DFT results

crystal	symmetry	method	incompressibility [GPa]	measured
SrCo2Si2	Fddd	r²SCAN	101	-
Mg2Zn7	R-3m	r²SCAN	76	-
Sc3Cu8Ga	R3m	r²SCAN	121	-
cubic Laves phase ZrMo2	-	r²SCAN	196	bulk modulus 200.4 GPa (longitudinal and transverse sound velocities)
YRuB4	Pbam	r²SCAN	231	-
Mn5Ge3B	P6_3/mcm	r²SCAN	136	-
Ca6LaZn2	C2/m	r²SCAN	23	-
WFe3Si2	P4/mmm	r²SCAN	226	-
ZnSc3N2	P6_3/mmc	r²SCAN	125	-
Sc12Mg3Zr	P4/mmm	r²SCAN	54	-
Hf2Al6Si	C2/m	r²SCAN	106	-
K3HoV2O8	P-3m1	r²SCAN	50	-
Sr2PdH6	I4/mmm	r²SCAN	58	-
Ba3Mg7In2	P2/m	r²SCAN	26	-
NH4InCl4	I4_1/a	r2SCAN+rVV10	17	-
NiP2TeO8	P-1	r2SCAN+U	22	-